DFT results

trigonal W2HfSi2C5 (space group P3m1), on the lattice of W2TiSi2C5
functional: PBEsol
lowest zone-center optical phonon frequency (negative if imaginary): -41.65 cm-1

orthorhombic Zn3S2Se (space group Cmc21)
functional: GW (G₀W₀@HSE06)
calculated smallest direct gap: 3.714 eV

orthorhombic Mo2IrCuAl2 (space group F222)
functional: PBEsol
intrinsic resistivity at 300 K: 36.1 μΩ·cm

W4VC5 (space group P-6m2)
functional: r2SCAN
volumetric mass density: 13.78 g/cm³
mean nearest-neighbour distance: 2.174 Å
lattice parameter a: 2.902 Å
c-axis lattice parameter: 13.98 Å
average of the 6 shortest interatomic distances from the V site: 2.148 Å

MgMoN2 (space group P63/mmc)
functional: PBEsol
lowest zone-center optical phonon frequency (negative if imaginary): 121.6 cm-1
mean phonon thermal conductivity κph at a temperature of 300 K: 55.03 W/mK
lattice thermal conductivity κ⊥ (normal to c) at room temperature: 68.21 W/mK
c-axis phonon thermal conductivity κph at room temperature: 28.69 W/mK
isotopically pure lattice thermal conductivity κ_pure at room temperature, averaged over x, y and z: 67.63 W/mK

GaWCN (space group P3m1), on the lattice of AlWCN
functional: PBEsol
electronic DOS in a window of about ±0.2 eV centered on the Fermi energy: 0.235 states/eV per atom
mean Fermi velocity ⟨vF⟩: 4.572 10⁵ m/s
free-carrier plasma energy averaged over all directions: 3.476 eV
in-plane Drude plasma frequency: 3.344 eV
Drude plasma energy ħω_p along the c axis: 3.724 eV
orientationally averaged ρλ figure of merit: 20.91 10⁻¹⁶ Ω m²

tetragonal Y4CuZn (space group P4/mmm), on the lattice of Y4AgZn
functional: HSE06
remark: without LO-TO splitting
highest Γ-point phonon frequency: 147 cm-1

orthorhombic Y2CoRu3P4 (space group C222)
functional: HSE06
calculated band gap: 0.00 eV

cubic RaZrO3 (space group Pm-3m)
functional: r2SCAN
remark: without LO-TO splitting
highest Γ-point phonon frequency: 452 cm-1

monoclinic InGaAlVAs4 (space group Pm)
functional: HSE06
calculated band gap: 1.20 eV

CuAl2-type Ta2Ni (space group I4/mcm), +1.5% biaxial strain in the (001) plane
functional: PET-MAD-S 1.6 (machine-learned potential)
remark: without LO-TO splitting
highest Γ-point phonon frequency: 325 cm-1

tetragonal ZrVW2 (space group P4/mmm)
functional: SevenNet-l3i5 (machine-learned potential)
remark: doubtful: it relaxed to a cell whose proportions differ from the given one's by over 8%
lowest zone-center optical phonon frequency (negative if imaginary): 103.7 cm-1

tetragonal Au3Cu (space group P4/mmm)
functional: MACE-MPA-0 (machine-learned potential)
formation energy: -0.03 eV per atom
lab value: Au3Cu (phase not stated): formation enthalpy -16.1 kJ/mol (298 K)

orthorhombic FrK3Br4 (space group Cmmm), on the lattice of FrK3Cl4
functional: HSE06
calculated band gap: 5.48 eV

rhombohedral Al7P2As3Sb2 (space group R3m)
functional: r2SCAN
formation energy: -0.51 eV per atom

trigonal Pt3ZrS5Te3 (space group P3m1)
functional: r2SCAN
remark: doubtful: it includes the strain energy of another functional's geometry
formation energy: -0.63 eV per atom

tetragonal Al2Ru (space group P4/mmm)
functional: r2SCAN
remark: without LO-TO splitting
highest Γ-point phonon frequency: 442 cm-1

BaGeS2 (space group Pm)
functional: vdW-DF3-opt2
calculated smallest direct gap: 1.083 eV

CuTlTe2 (space group I-42d)
functional: PET-MAD-S 1.6 (machine-learned potential)
cell volume per atom: 31.4 Å³ per atom

VNi5 (space group P4/mmm)
functional: TM
formation energy: -0.06 eV per atom

CuAl2-type iron digermanide, +1.6% biaxial strain in the (110) plane
functional: LDA
electronic DOS in a window of about ±0.2 eV centered on the Fermi energy: 0.569 states/eV per atom
spin polarization near the Fermi level: -20.44 %
largest atomic spin magnetic moment: 1.250 μ_B
lab value: unstrained FeGe2 (tetragonal Al2Cu type, I4/mcm): ordered moment 1.2 μB (for Fe)

orthorhombic BaSrPt2Ge6 (space group Amm2)
functional: HSE06
electronic DOS in a window of about ±0.4 eV centered on the Fermi energy: 0.284 states/eV per atom
G_VRH: 44.30 GPa
E_Hill: 113.6 GPa
highest Γ-point phonon frequency of the simulation cell: 238.2 cm-1
Poisson's ratio (Voigt–Reuss–Hill average): 0.282
longitudinal wave velocity of the polycrystalline aggregate: 4.194 km s⁻¹

monoclinic BiPS2I2 (space group Pm)
functional: N12
me*: 0.32 m₀

tetragonal BaCu2GaS4 (space group I-42m)
functional: PBEsol
cell volume per atom: 20.3 Å³ per atom

tetragonal Mo2RuIr5Al4 (space group I4/mmm)
functional: optPBE-vdW
formation energy: -0.70 eV per atom

monoclinic Li2AcBSe3S (space group Cm)
functional: PBEsol
cell volume per atom: 20.4 Å³ per atom

rhombohedral SrCaZrPbO6 (space group R3), +1.6% uniaxial strain along [1-100]
functional: r2SCAN
cell volume per atom: 14.1 Å³ per atom

tetragonal Fr2RhF5 (space group P4/mmm), -1% biaxial strain in the (001) plane
functional: LDA
calculated band gap: 0.00 eV

cubic SiC2N4 (space group Pn-3m)
functional: HSE06
calculated smallest direct gap: 5.568 eV

MoCu3 (space group Pm-3m)
functional: MN15-L
remark: not the ground state
net magnetic moment μ: 0.00 μ_B/atom

orthorhombic Hf2Nb2CN2 (space group Imm2)
functional: PBEsol
Debye temperature from elastic constants: 515.1 K

W2TiMoTe8 (space group P-6m2), +1.5% uniaxial strain along [11-20]
functional: optB88-vdW
electronic DOS in a window of about ±0.4 eV centered on the Fermi energy: 0.259 states/eV per atom